Simulation summary

Compound & Symmetry & System & Theory & Remark & Result & lab value \\
\hline
Ba$_{2}$SbH & P4/nmm, #129 & - & DFT-PBEsol & - & average volume per atom 30.7 Å3/atom & - \\
Sr$_{8}$PtBi$_{5}$ & I$\bar{4}$, #82 & point defect Va$_{\mathrm{Sr}}^{×}$ (9-fold site), supercell of 28 atoms & DFT (r2SCAN) & - & average outward breathing displacement of the defect's nearest neighbours 0.019 Å; largest host-atom relaxation distance 1.829 Å & - \\
LuSeO3Cl & Pnma & (010) surface, 6.8 Å film & MACE-MPA-0 (machine-learned potential) & - & γ$_{surf}$ 0.38 J/m2 & - \\
Cd$_{7}$Se$_{6}$Te & R3m, #160 & - & DFT (r2SCAN) & - & unit-cell parameter a 4.380 Å; c lattice constant 75.10 Å & - \\
Hg$_{3}$Zn$_{5}$S$_{5}$Se$_{3}$ & P3m1, #156 & - & hybrid DFT (HSE06) & - & calculated largest energy gap near the Fermi level 0.767 eV; calculated HOMO-LUMO gap 0.767 eV & - \\
Mn$_{3}$Pd$_{12}$Sb & P4/mmm, #123 & point defect Va$_{\mathrm{Pd}}^{×}$ (site 4 of 5), supercell of 32 atoms & DFT-PBEsol & - & DOS near E$_{F}$ (about ±0.4 eV) 0.789 states/eV per atom; spin polarisation near the Fermi level 14.53 %; total magnetization of the cell 26.79 μB; largest single-site spin moment (m$_{max}$) 4.000 μB & - \\
Ba$_{6}$Ag$_{5}$Ga & C2/m, #12 & point defect Zn$_{\mathrm{Ag}}$ (site 3 of 3), 1 in every 10 substituted & PET-OMAD-S (machine-learned potential) & - & substitutional energy 0.10 eV & - \\
LaAlSi$_{2}$ & P$\bar{3}$m1, #164 & (11$\bar{2}$0) surface, 8.3 Å slab & DFT-PBEsol & - & γ$_{surf}$ 1.07 J/m2 & - \\
PrRuGe & P4/nmm, #129 & - & PBEsol+SOC & - & DOS near E$_{F}$ (about ±0.2 eV) 2.509 states/eV per atom; largest single-site spin moment (m$_{max}$) 1.914 μB; largest magnitude of the atomic orbital moment μ$_{L}$ 1.354 μB & ordered moment 2.39 μB (for Pr, by neutron diffraction) \\
ScCo2C & P6222 & neutral Co vacancy, 36-atom cell, from the pure elements & GAM & doubtful: it includes the strain energy of another functional's geometry & formation enthalpy 1.45 eV & - \\
FeSn2 & I4/mcm & - & DFT (r2SCAN) & not the ground state & average volume per atom 19.4 Å3/atom & volume 18.92 Å³/atom (295 K, diffraction) \\
TaCr$_{2}$ & Fd$\bar{3}$m, #227 & - & DFT (LDA) & - & DOS near E$_{F}$ (about ±0.4 eV) 1.060 states/eV per atom & - \\